Simulation summary

Q: What does DFT (r2SCAN) give for GaBaH4F in R3?
A: The density is 4.00 g/cm³, the energy above competing phases is 46 meV/atom and the cohesive energy is 3.21 eV/atom.

Task: estimate the anisotropic Eliashberg theory in PBEsol result for LiCoSi in P4/nmm.
Answer: superconducting temperature by anisotropic Eliashberg theory 0.0 K

Task: estimate the r2SCAN, from the Fermi surface result for Zn4Y3KTe2 in R-3m.
Answer: mean plasma frequency 2.22 eV

Q: What does r2SCAN+rVV10 give for Bi3CuCa5 in P63/mcm?
A: The density is 5.69 g/cm³, the cohesive energy is 3.40 eV/atom and the states at Fermi level is 0.059 per eV per atom.

Task: estimate the r2SCAN+rVV10 result for Zn2MnP2 in P-3m1.
Answer: largest atomic moment 4.33 μB, magnetisation 0.00 T and lead of parallel spins over the best other order -36 meV per magnetic atom

As measured, SnTl4S3 (P4/ncc) has a volume of 27.26 Å³/atom (diffraction).
Task: estimate the DFT (r2SCAN) result for SnTl4S3 in I4cm.
Answer: volume 28.2 Å³ per atom

Q: What does r2SCAN+rVV10 give for CdLuKPo3 in Cmcm?
A: The magnetic moment is 0.00 μB per atom.

Q: What does hybrid DFT (HSE06) give for brannerite-type Ti2ThO6?
A: The computed least direct gap is 4.96 eV.

Q: What does DFT (r2SCAN) give for Li4CsCl5 in Amm2?
A: The volume is 23.4 Å³ per atom.

Task: estimate the Boltzmann equation in PET-MAD, on a structure that the potential relaxed and DFT didn't result for Au2InGaS4 in P2/m (temperature: 300).
Answer: share of the lattice thermal conductivity that is tunnelling between modes at 300 K by the Boltzmann equation in a learned potential 4 %, share of the heat-carrying phonons' scattering that is by four-phonon collisions at 300 K by the Boltzmann equation in a learned potential 12 % and free path beyond which half of the heat is carried at 300 K by the Boltzmann equation in a learned potential 36.9 nm

Q: What does DFT (r2SCAN) give for PdAsS in Pnma?
A: The width of the hyperbolic range of photon energy is 0.00 eV, the chroma C* is 10, the lightness L* is 62, the redness a* is 3, the yellowness b* is -10 and the least plasma energy over polarisations is 2.48 eV.

Q: What does r2SCAN+rVV10 give for NbCoTe2 in Cmce?
A: The density is 7.44 g/cm³, the energy above competing phases is 78 meV/atom, the cohesive energy is 4.57 eV/atom and the states at Fermi level is 0.54 per eV per atom.

Q: What does r2SCAN, harmonic give for half-Heusler IrTaGe (element: Ge)?
A: The lowest optical phonon at Γ (negative if imaginary) by r2SCAN is 180 cm⁻¹, the highest phonon at Γ without the LO shift by r2SCAN is 208 cm⁻¹, the lowest phonon among the waves that double the cell (negative if imaginary) by r2SCAN is 93 cm⁻¹, the most imaginary phonon (negative, or 0 if there is none) by r2SCAN is 0 cm⁻¹, the top of the phonon spectrum by r2SCAN is 247 cm⁻¹ and the mean phonon frequency by r2SCAN is 169 cm⁻¹.

Q: What does the Bethe-Salpeter equation (on r2SCAN's bands) give for CaRb2Cl4 in I4/mmm?
A: The binding energy of the lowest singlet exciton by the Bethe-Salpeter equation is 1.234 eV, the height of the first bright exciton above the lowest singlet is 0.000 meV, the separation of the lowest singlet from the first that isn't dark is 0.000 meV, the total oscillator strength of the first bright exciton is 4.49 per nm³, the best-polarised oscillator strength of the first bright exciton is 6.7 per nm³ and the height of the lowest singlet exciton above the lowest triplet is 185.6 meV.

Q: What does DFT (r2SCAN) give for SnF2 in P4/nmm?
A: The computed Kane energy of the transition across the least direct gap is 8.11 eV.

Q: What does DFT (r2SCAN) give for ReB2-type WB2?
A: The resistivity at 300 K of a square wire 8 nm wide in r2SCAN is 19.2 μΩ cm.

Measurements on Sn0.25Pb0.75Te (alloy, Fm-3m) find a highest zone-centre phonon of 35.7 cm⁻¹ (film, 300 K, infrared reflectivity).
Q: What does r2SCAN+rVV10 give for Pb3SnTe4 in R-3m (remark: without LO-TO splitting)?
A: The highest zone-center phonon is 129 cm⁻¹.

Q: What does DFT (r2SCAN) give for ZnMo2Ti4Ge in P4/mmm?
A: The magnetic moment is 0.00 μB per atom.

Task: estimate the r2SCAN, averaged at 300 K result for LiGaGe-type ZnLiSb.
Answer: mean hole mass 0.24 mₑ

Q: What does DFT (r2SCAN) give for HgZnF3 in P-31m?
A: The volume is 18.2 Å³ per atom.

Task: estimate the DFT (PBEsol) result for AlNa2KH6 in R3.
Answer: density 1.62 g/cm³

Q: What does DFT (r2SCAN) give for GaAuZr in P-6m2?
A: The magnetic moment is 0.00 μB per atom.

In the lab, Te2SeO7 (Pmn21) shows a density of 4.82 g/cm³ (directly measured density, not X-ray).
Q: What does r2SCAN+D4 give for Te2SeO7 in Pnma?
A: The density is 4.88 g/cm³ and the energy above competing phases is 55 meV/atom.

Task: estimate the HSE06+D3 result for Lu3SCl7 in P3m1.
Answer: magnetic moment 0.00 μB per atom